Q: What does GGA-PBEsol give for Ir2ReO6 (space group P42/mnm) (remark: the magnetic order is undecided)?
A: The net magnetic moment is 0.07 μB/atom.

Q: What does r2SCAN+rVV10 give for CaMg4Te5 (space group P63/mmc)?
A: The volume is 27.1 Å³/atom.

Task: estimate the HSE result for magnesium metavanadate (space group C2/m).
Answer: theoretical band gap 4.04 eV

Q: What does r²SCAN give for silicon pyrophosphate (space group P63/m)?
A: The volume is 11.6 Å³/atom.
In experiments on SiP2O7 (P21/c), the volume is 11.01 Å³/atom (diffraction).

Q: What does r2SCAN+rVV10 give for MgWMo2Se6 (space group Imm2) (remark: the magnetic order is undecided)?
A: The largest atomic moment is 0.39 μB, the magnetisation is 0.06 T and the lead of parallel spins over the best other order is 1 meV per magnetic atom.

Q: What does r²SCAN give for Re2Ru3Os2Ir5 (space group Amm2)?
A: The density is 19.86 g/cm³, the energy above competing phases is 63 meV/atom, the cohesive energy is 7.24 eV/atom and the states at Fermi level is 0.81 per eV per atom.

Task: estimate the r²SCAN result for CaY2Ag2O5 (space group Immm).
Answer: formation energy -2.50 eV/atom

Q: What does r²SCAN give for FeIr (space group Pm-3m)?
A: The shear modulus is 98 GPa and the Young's modulus is 261 GPa.